First-principles data

hexagonal Ba$_3$Ni$_2$MoO$_9$ in P6$_3$/mmc
functional: PBE+U
volume: 13.5 Å³ per atom

tetragonal caesium sodium bismuth chloride in P4/mmm, at a pressure of 8 GPa
functional: LDA
volume: 24.8 Å³ per atom
expt.: Cs2NaBiCl6 (Fm-3m) at ambient pressure: volume = 31.87 Å³/atom (298 K, diffraction)